{"compound": "Th3Na", "space_group": "Pm-3m", "system": "neutral Th_{i}, periodic cell with 32 atoms", "method": "GGA-PBEsol", "density of states within about 0.4 eV of the Fermi energy [states/eV per atom]": 1.420}
{"compound": "In4Ga2As5P", "space_group": "Cm", "method": "rSCAN", "remark": "doubtful: it includes the strain energy of another functional's geometry", "ΔE_f [eV/atom]": -0.40}
{"compound": "B2 FeCo", "space_group": "Pm-3m", "system": "(110) surface, 16.1 Å film", "method": "GGA-PBE", "average nearest-neighbor distance ⟨d_NN⟩ [Å]": 2.439, "slab thickness d between the centres of the outermost atoms [Å]": 14.17, "shortest interatomic contact [Å]": 2.362}
{"compound": "Ga4As3P", "space_group": "P-43m", "system": "neutral As_{P}, periodic cell with 32 atoms", "method": "rSCAN", "calculated widest gap in the density of states around E_F [eV]": 0.943, "calculated energy separation between the highest filled and lowest empty states [eV]": 0.943, "experimental value": "Ga4As3P (alloy, F-43m): band gap 1.72 eV (film, photoluminescence)"}
{"compound": "L12 ZnPt3(111) surface", "system": "thickness t = 8.9 Å", "method": "GGA-PBEsol", "average nearest-neighbor distance ⟨d_NN⟩ [Å]": 2.704, "slab thickness d between the centres of the outermost atoms [Å]": 6.808, "shortest interatomic contact [Å]": 2.694}
{"compound": "Pt3Se4S2", "space_group": "R3", "method": "GGA-PBEsol", "cell length a [Å]": 6.400, "unit-cell parameter c [Å]": 14.52, "D_calc [g cm⁻³]": 9.334, "average nearest-neighbor distance ⟨d_NN⟩ [Å]": 2.451, "average distance from Se to its 3 nearest neighbors [Å]": 2.500}
{"compound": "scheelite-type YAsO4(001) surface", "space_group": "I4_1/a", "system": "thickness t = 5.6 Å", "method": "r²SCAN", "E_vac − E_VBM [eV]": 7.72}
{"compound": "AlAg(11-20) surface", "space_group": "R-3m", "system": "thickness t = 7.4 Å", "method": "GGA-PBE", "average nearest-neighbor distance ⟨d_NN⟩ [Å]": 2.755, "slab thickness d between the centres of the outermost atoms [Å]": 5.918, "shortest interatomic contact [Å]": 2.701}
{"compound": "β-GaAlO3", "space_group": "C2/m", "system": "N substituting for O (next to 3 Al and 1 Ga), 8.33% N", "method": "HSE06@PBE", "calculated widest gap in the density of states around E_F [eV]": 2.141, "calculated energy separation between the highest filled and lowest empty states [eV]": 1.764, "net spin magnetization integrated over the cell [μ_B]": 1, "largest single-site spin moment (m_max) [μ_B]": 0.241, "experimental value": "GaAlO3 (alloy, R-3c): band gap 6.45 eV (film, XPS energy-loss onset)"}
{"compound": "SnSSe", "space_group": "P6_3mc", "system": "2D form, 1 layer thick", "method": "PBE+D3(BJ)", "energy of cleavage [J/m2]": 0.35}
{"compound": "HgPb3SeTe3", "space_group": "Amm2", "method": "GFN1-xTB (tight binding)", "cell volume per atom [Å^3/atom]": 28.5}
{"compound": "Pb6S3SeTe2(110) surface", "space_group": "P2/m", "system": "thickness t = 7.6 Å", "method": "PBE0@PBE", "calculated VBM–CBM gap [eV]": 1.90}
{"compound": "NiPdGeSi", "space_group": "Pm", "system": "Bi_{Ge} (next to 2 Ge, 2 Ni and 4 Pd), on 1 of 8 sublattice sites", "method": "revPBE", "remark": "doubtful: it includes the strain energy of another functional's geometry", "ΔE_sub [eV]": 1.35}
{"compound": "zincblende GaAs(110) surface", "space_group": "F-43m", "system": "thickness t = 18.3 Å", "method": "bond-order (force field)", "surface formation energy [J/m2]": 1.09, "experimental value": "surface energy 0.73 J/m² (single crystal, (110) face, indentation bend fracture)"}
{"compound": "CaGa2P2", "space_group": "P63/mmc", "method": "PBE+D3", "remark": "doubtful: it includes the strain energy of another functional's geometry", "ΔE_f [eV/atom]": -0.76}
{"compound": "NiRuGe2(001) surface", "space_group": "P2_1/m", "system": "thickness t = 12.6 Å", "method": "GGA-PBE", "calculated VBM–CBM gap [eV]": 0.00}
{"compound": "HfSiC2", "space_group": "Cm", "method": "MACE-MPA-0 (machine-learned potential)", "remark": "doubtful: it relaxed to a cell whose proportions differ from the given one's by over 8%", "ΔE_f [eV/atom]": -0.03}
{"compound": "HfTaPtSe6", "system": "sheet", "method": "r²SCAN", "remark": "doubtful", "density of states within about 0.4 eV of the Fermi energy [states/eV per atom]": 0.368}
{"compound": "AlGa3P2As2(010) surface", "space_group": "Cm", "system": "thickness t = 9.8 Å", "method": "HSE06@PBE", "EA [eV]": 4.14}
{"compound": "hexagonal GeO2(0001) surface", "system": "thickness t = 9.6 Å", "method": "HSE06@PBE", "E_vac − E_VBM [eV]": 9.65}
{"compound": "AuGa", "space_group": "Pnma", "system": "(001) surface, 12.9 Å film", "method": "PBE+D4", "vacuum work function [eV]": 4.23}
{"compound": "CuNbZrLi(010) surface", "space_group": "Pmm2", "system": "thickness t = 10.9 Å", "method": "r²SCAN", "vacuum work function [eV]": 3.92}
{"compound": "rocksalt LaSe", "method": "LDA", "cell length a [Å]": 5.983, "experimental value": "a = 6.066 Å (NaCl type)"}
{"compound": "Zn5CdS6", "space_group": "P3m1", "system": "neutral V_{Zn} (site 3 of 5), 36-atom supercell, referenced to the pure elements", "method": "GGA-PBEsol", "ΔE_f [eV]": 4.00}
{"compound": "As3P(10-11) surface", "space_group": "R-3m", "system": "thickness t = 5.4 Å", "method": "GGA-PBEsol", "surface formation energy [J/m2]": 0.30}
{"compound": "Sr3BaF8", "space_group": "Pm-3m", "method": "GGA-PBEsol", "low-frequency dielectric constant": 7.5}
{"compound": "wurtzite CdS(11-20) surface", "space_group": "P6_3mc", "system": "thickness t = 8.4 Å", "method": "GGA-PBE", "E_vac − E_VBM [eV]": 6.12, "experimental value": "CdS (P63mc): ionisation energy 7.26 eV (photoemission)"}
{"compound": "CsCdBr3", "space_group": "P63/mmc", "method": "PBEsol+D3", "calculated widest gap in the density of states around E_F [eV]": 2.962, "calculated energy separation between the highest filled and lowest empty states [eV]": 2.962, "experimental value": "optical gap 4.1 eV (experimental value quoted from earlier work)"}
{"compound": "InVO4", "space_group": "Cmcm", "method": "PET-MAD-S 1.6 (machine-learned potential)", "cell volume per atom [Å^3/atom]": 13.6, "experimental value": "volume 13.53 Å³/atom (diffraction)"}
{"compound": "ZrSiO4", "space_group": "P2", "method": "r2SCAN+D3(BJ)-ATM", "remark": "doubtful: it includes the strain energy of another functional's geometry", "ΔE_f [eV/atom]": -3.20, "experimental value": "ZrSiO4 (zircon, I41/amd): formation enthalpy -2033.4 kJ/mol (298 K)"}
{"compound": "In6P5As", "space_group": "C222", "system": "neutral P_{i}, 24-atom supercell, referenced to the pure elements", "method": "GGA-PBE", "ΔE_f [eV]": 2.62}
{"compound": "ScGa", "space_group": "Pm-3m", "system": "(110) surface, 14.2 Å film", "method": "r²SCAN", "density of states within about 0.2 eV of the Fermi energy [states/eV per atom]": 0.602}